Computed values

At the PBEsol level, Mg<sub>2</sub>AsI (space group R3m, no. 160) shows a volume per atom of 31 Å^3/atom.

According to BLYP, cassiterite (tin dioxide) ((001) plane strained biaxially by +3.6%) has a volume per atom of 14 Å^3/atom. Experimentally, unstrained SnO2 (P42/mnm) has a volume of 11.91 Å³/atom (diffraction).

At the GFN1-xTB (tight binding) level, WMoSe<sub>4</sub> (space group Pmma, no. 51) ((100) plane strained biaxially by -2%) shows a volume per atom of 19 Å^3/atom.

According to PBEsol, Sr<sub>2</sub>RuNbO<sub>6</sub> (space group P4/mmm, no. 123) has a volume per atom of 12 Å^3/atom.

At the PET-MAD-S 1.6 (machine-learned potential) level, TlGaBi<sub>2</sub> (space group P4/mmm, no. 123) shows a volume per atom of 29 Å^3/atom.

According to SevenNet-l3i5 (machine-learned potential), tin nitride (space group P31c, no. 159) has a volume per atom of 18 Å^3/atom.

According to PET-MAD-S 1.6 (machine-learned potential), PdZnAl<sub>6</sub> (space group Pmmm, no. 47) (uniaxial [100] strain of -1%) has a volume per atom of 15 Å^3/atom.

According to SevenNet-0 (machine-learned potential), Al<sub>2</sub>PAs (space group P3m1, no. 156) ((11-20) plane strained biaxially by -4.5%) has a volume per atom of 21 Å^3/atom.